Simulation summary

Task: estimate the PBEsol result for monoclinic Bi2Te2O7 in C2/m.
Answer: volume per atom 16.2 Å³/atom

Task: estimate the HISS result for HfCu3S4 in P-43m (on the lattice of HfAg3S4).
Answer: theoretical band gap 0.00 eV

Q: What does r2SCAN give for monoclinic Ca2AuGa3 in Cm?
A: The volume per atom is 21.1 Å³/atom.

Task: estimate the HSE06 result for Pt2CuB in P-3m1.
Answer: enthalpy of formation -0.20 eV/atom

Task: estimate the TM result for monoclinic Y3Al2InN6 in C2/m.
Answer: CBM effective mass 0.44 m_e

In experiments on BaSi2 (orthorhombic, Pnma), the highest zone-centre phonon is 486 cm⁻¹ (film, Raman microscopy).
Q: What does r2SCAN give for orthorhombic barium disilicide (under uniaxial strain of -3% in the [010] direction) (remark: without LO-TO splitting)?
A: The ω_max(Γ) is 508 cm^-1.

Q: What does SevenNet-0+D3(BJ) (machine-learned potential) give for orthorhombic SrPbSn2O6 in Imm2 (remark: without LO-TO splitting)?
A: The ω_max(Γ) is 720 cm^-1.

Task: estimate the PET-OMat-S (machine-learned potential) result for hexagonal Sc3PtGa2Al3 in P-62m.
Answer: volume per atom 17.9 Å³/atom

Q: What does PBEsol give for tetragonal BaSrMg2 in P4/mmm?
A: The isotropic aggregate V_P is 3.375 km/s, the transverse wave speed c_T in a polycrystalline solid is 1.953 km/s and the Debye characteristic temperature from elastic data is 193.4 K.

Task: estimate the PBEsol result for tetragonal Sc4AuIn3 in P4/mmm.
Answer: volume per atom 20.8 Å³/atom

Task: estimate the PBEsol result for tetragonal MgZnO2 in P4/mmm (at 5 GPa).
Answer: frequency of the lowest Γ-point optical mode (negative values denote imaginary frequencies) 187.9 cm^-1, mean κ_lat (T = 300 K) 23.76 W/mK, basal-plane (⊥ c) lattice thermal conductivity at T = 300 K 23.84 W/mK, c-axis lattice thermal conductivity at 300 K 23.60 W/mK and direction-averaged lattice contribution to the thermal conductivity at 300 K with every element isotopically pure 24.54 W/mK

Task: estimate the LDA result for TiSn2Se6 in R-3.
Answer: volume per atom 23.1 Å³/atom